First-principles data

| crystal | space group | system | method | remark | volume [Å³ per atom] | measured |
|---|---|---|---|---|---|---|
| ZnGe | Cm | - | HISS | - | 20 | - |
| HfNb5 | C2/m | -0.5% uniaxial strain along [100] | HSE12s+SOC | - | 19 | - |
| BaB2GeO6 | R-3 | -1.5% uniaxial strain along [0001] | r2SCAN+D3(BJ) | - | 12 | - |
| ordered Na0.5Li0.5CoO2 | R-3m | 1 + 1 superlattice | DFT-PBEsol | - | 9 | - |
| CuNi2Fe | P4/mmm | - | DFT-PBEsol | - | 11 | - |
| ordered PtSe1.5Te0.5 | P3m1 | -1% uniaxial strain along [1-100] | rVV10 | - | 23 | - |
| NS (sulfur mononitride) | P2_1/c | at 1.5 GPa | PBEsol+D4 | - | 14 | - |
| Mg2Bi2S4IBr | Cm | - | DFT-PBEsol | - | 24 | - |
| Ni2CuSn | I4/mmm | -1% biaxial strain in the (001) plane | hybrid DFT (HSE06) | doubtful: it relaxed to a cell whose proportions differ from the given one's by over 8% | 13 | unstrained Ni2CuSn (Fm-3m): volume = 13.05 Å³/atom (diffraction) |
| AuLaGe | P-6m2 | - | HISS+SOC | - | 24 | AuLaGe (P63mc): volume = 23.45 Å³/atom (diffraction) |
| NaLiSO4 | I-4 | - | hybrid DFT (HSE06) | - | 14 | NaLiSO4 (P31c): volume = 11.83 Å³/atom (296 K, diffraction) |
| BiCa2Br | R-3m | +2% uniaxial strain along [0001] | DFT-PBEsol | - | 32 | - |